{"compound": "InGaAl2O6", "space_group": "No. 146", "system": "Sn_{Ga} center, sublattice concentration 1/4", "method": "PBE", "theoretical max. energy gap near EF [eV]": 2.431, "theoretical E_gap (HOMO-LUMO) [eV]": 0.000}
{"compound": "RhGe", "space_group": "No. 62", "method": "PBEsol", "unit cell dimension a [Å]": 5.668, "b-axis lattice constant [Å]": 3.239, "c [Å]": 6.457, "ρ_calc [g/cm³]": 9.837, "average nearest-neighbor distance [Å]": 2.460, "minimum nearest-neighbour distance [Å]": 2.460, "experiment": "a = 5.7, b = 3.25, c = 6.48 Å (diffraction, on the paper's own axes), density 9.7 g/cm³ (experimental, not X-ray)"}